DFT results

At the r2SCAN+rVV10 level, orthorhombic InSbTe₃ (Pnma) shows a cell volume per atom of 34.9 Å³/atom.

According to HSE06+D3, trigonal magnesium gallium telluride (Mg₂Ga₂Te₅) (P-3m1) has a cell volume per atom of 28.1 Å³/atom.

According to r2SCAN+rVV10, monoclinic sodium tin sulfide (Na₃Sn₄S₈) (C2/m) has a cell volume per atom of 22.3 Å³/atom.

At the r2SCAN+rVV10 level, ZrP2 (Pnma) shows a cell volume per atom of 16.7 Å³/atom. Measurements on it find a volume of 16.69 Å³/atom (diffraction).

According to r2SCAN+rVV10, hexagonal Na-Sr-Al compound Na₃Sr₄Al₅ (P6₃/mmc) has a cell volume per atom of 28.5 Å³/atom.

At the r2SCAN level, ZrNi4In (F-43m) shows a cell volume per atom of 13.5 Å³/atom.

According to r2SCAN, monoclinic lithium niobium oxide (Li₂Nb₄O₁₁) (C2/c) has a cell volume per atom of 12.1 Å³/atom.

According to r2SCAN, hexagonal zirconium nickel silicide (Zr₂Ni₃Si) (P6₃/mmc) has a cell volume per atom of 14.0 Å³/atom.

At the r2SCAN+rVV10 level, zincblende CdTe (F-43m) shows a cell volume per atom of 34.8 Å³/atom. In experiments on CdTe (F-43m), the volume is 34.01 Å³/atom (diffraction).

At the r2SCAN level, orthorhombic cesium yttrium zinc telluride (CsYZnTe₃) (Cmcm) shows a cell volume per atom of 36.9 Å³/atom. When it is measured, the volume is 35.46 Å³/atom (153 K, diffraction).

According to PBEsol, tetragonal La₃Ni₄P₄O₂ (I4/mmm) has a cell volume per atom of 15.7 Å³/atom.

At the r2SCAN+rVV10 level, orthorhombic titanium selenide (TiSe₅) (Cmcm) shows a cell volume per atom of 24.4 Å³/atom.

At the r2SCAN level, NaCuZrSe3 (Cmcm) (no spin) shows a cell volume per atom of 22.1 Å³/atom.

According to r2SCAN, rhombohedral SrSiF₆ (R-3m) has a cell volume per atom of 11.6 Å³/atom.

According to r2SCAN+rVV10, corundum-type Mg4Ta2O9 (P-3c1) has a cell volume per atom of 10.7 Å³/atom. Measurements on it find a volume of 10.82 Å³/atom (diffraction).

According to r2SCAN, rocksalt GaN (Fm-3m) has a cell volume per atom of 9.4 Å³/atom. In experiments on GaN (P63mc), the volume is 11.52 Å³/atom (diffraction).

According to r2SCAN, tetragonal magnesium tin nitride (Mg₄Sn₂N) (I4₁/amd) has a cell volume per atom of 18.6 Å³/atom.

At the HSE06 level, cubic manganese indium oxide (Mn₂In₂O₇) (Fd-3m) shows a cell volume per atom of 10.3 Å³/atom.

At the HSEsol level, alpha-TeO₂ shows a cell volume per atom of 14.4 Å³/atom. Measurements on it find a volume of 14.70 Å³/atom (diffraction).

At the r2SCAN+rVV10 level, tetragonal silver zinc gallium sulfide (AgZn₂GaS₄) (I-42m) shows a cell volume per atom of 20.2 Å³/atom.

At the rev-vdW-DF2 level, orthorhombic ZnSbBr (Cmcm) shows a cell volume per atom of 30.4 Å³/atom.

At the r2SCAN level, triclinic magnesium mercury molybdenum sulfide (Mg₈Hg₃MoS₁₂) (P1) shows a cell volume per atom of 23.4 Å³/atom.

At the r2SCAN level, Ti4NbC4N (C2/m) shows a cell volume per atom of 10.2 Å³/atom.

According to r2SCAN+rVV10, CaB2C6 (Cmmm) has a cell volume per atom of 11.4 Å³/atom.

At the r2SCAN+rVV10 level, SiO (P4/nmm) shows a cell volume per atom of 10.7 Å³/atom.

According to r2SCAN, monoclinic Ti₈Si₈C (Pm) (no spin) has a cell volume per atom of 14.2 Å³/atom.

According to r2SCAN+rVV10, Ca3Cu2O5 (Immm) has a cell volume per atom of 12.0 Å³/atom.

According to r2SCAN+U, orthorhombic ZnMnGeO₄ (Pnma) has a cell volume per atom of 11.8 Å³/atom.

According to r2SCAN, trigonal barium iridium oxide (Ba₄Ir₂O₉) (P-3m1) has a cell volume per atom of 15.9 Å³/atom.

At the r2SCAN level, monoclinic Ce-Mn-Sn compound CeMnSn (C2/m) shows a cell volume per atom of 21.3 Å³/atom.

According to r2SCAN+U, triclinic strontium nickel molybdenum oxide (Sr₁₅Ni₁₆MoO₄₈) (P1) has a cell volume per atom of 12.0 Å³/atom.

At the r2SCAN+rVV10 level, tetragonal GeSe₂ (P4₂/nmc) shows a cell volume per atom of 25.6 Å³/atom.